Task: estimate the GGA-PBEsol result for monoclinic HfO2 (P21/c).
Answer: lattice parameter a 5.096 Å, b 5.177 Å, cell length c 5.271 Å, D_calc 10.20 g/cc, average nearest-neighbour interatomic distance 2.071 Å and interaxial angle β in the conventional cell 99.62 deg
Experimentally, it has a = 5.117, b = 5.175, c = 5.291 Å (on the paper's own axes) and a density of 10.108 g/cm³ (monoclinic, baddeleyite type, 298 K, X-ray density).

Q: What does r²SCAN give for SnWO5 (Cm, No. 8)?
A: The lattice parameter a is 12.54 Å, the b is 7.161 Å, the cell length c is 7.137 Å, the D_calc is 7.103 g/cc, the average nearest-neighbour interatomic distance is 1.908 Å and the interaxial angle β in the conventional cell is 123.2 deg.

Q: What does PBE+D3(BJ) give for Na5NF2 (P4/mmm) (at 12 GPa)?
A: The lattice parameter a is 4.000 Å, the cell length c is 6.541 Å, the D_calc is 2.650 g/cc, the average nearest-neighbour interatomic distance is 2.137 Å and the mean distance between the nitrogen site and the 12 closest atoms is 2.637 Å.

Q: What does GGA-PBEsol give for CsAuBr2Cl (Cm, No. 8) (P = 0.5 GPa)?
A: The lattice parameter a is 10.60 Å, the b is 10.67 Å, the cell length c is 7.620 Å, the D_calc is 5.627 g/cc, the average nearest-neighbour interatomic distance is 2.685 Å and the minimum first-shell distance around Cl is 2.336 Å.

Task: estimate the GGA-PBE result for HfZrTi2Si8 (Cm, No. 8) (+1% equibiaxial strain in (001)).
Answer: lattice parameter a 7.308 Å, b 7.314 Å, cell length c 7.276 Å, D_calc 5.206 g/cc, average nearest-neighbour interatomic distance 2.558 Å and minimum first-shell distance around Si 2.421 Å

Q: What does LDA give for ordered Cd0.5Hg0.5Se (P-4m2, No. 115)?
A: The lattice parameter a is 4.278 Å, the cell length c is 6.030 Å, the D_calc is 7.086 g/cc, the average nearest-neighbour interatomic distance is 2.612 Å, the minimum first-shell distance around Cd is 2.606 Å and the distance from cadmium to the furthest atom in its first coordination sphere is 2.606 Å.

Task: estimate the r²SCAN result for As3N5 (Imm2) (+1.2% biaxial strain in the (100) plane).
Answer: lattice parameter a 2.838 Å, b 13.89 Å, cell length c 4.721 Å, D_calc 5.262 g/cc, average nearest-neighbour interatomic distance 1.815 Å and minimum first-shell distance around As 1.745 Å

Q: What does GGA-PBE give for Ga3Al3P5As (Pmm2, No. 25) (-1% [100] uniaxial strain)?
A: The lattice parameter a is 3.885 Å, the b is 11.78 Å, the cell length c is 5.557 Å, the D_calc is 3.396 g/cc, the average nearest-neighbour interatomic distance is 2.386 Å and the minimum first-shell distance around Al is 2.375 Å.

Task: estimate the GGA-PBEsol result for Y2InGaO6 (P-6m2, No. 187) (P = 8 GPa).
Answer: lattice parameter a 3.536 Å, cell length c 11.61 Å, D_calc 6.057 g/cc, average nearest-neighbour interatomic distance 2.028 Å, minimum first-shell distance around Y 2.240 Å and distance from yttrium to the furthest atom in its first coordination sphere 2.257 Å

Q: What does GGA-PBEsol give for Al3V3N8 (Pm, No. 6)?
A: The lattice parameter a is 7.568 Å, the b is 3.156 Å, the cell length c is 7.895 Å, the D_calc is 3.411 g/cc, the average nearest-neighbour interatomic distance is 1.806 Å and the interaxial angle β in the conventional cell is 116.8 deg.

Task: estimate the GGA-PBE result for ZnV2O6 (zinc metavanadate) (C2, No. 5) (remark: doubtful: this method may have relaxed the cell to another structure than the given one).
Answer: lattice parameter a 10.23 Å, b 3.656 Å, cell length c 6.885 Å, D_calc 3.396 g/cc, average nearest-neighbour interatomic distance 1.749 Å and interaxial angle β in the conventional cell 92.32 deg

Task: estimate the GGA-PBE result for ordered Ga0.5Al0.5P (P3m1, No. 156).
Answer: lattice parameter a 3.884 Å, cell length c 12.78 Å, D_calc 3.156 g/cc and average nearest-neighbour interatomic distance 2.382 Å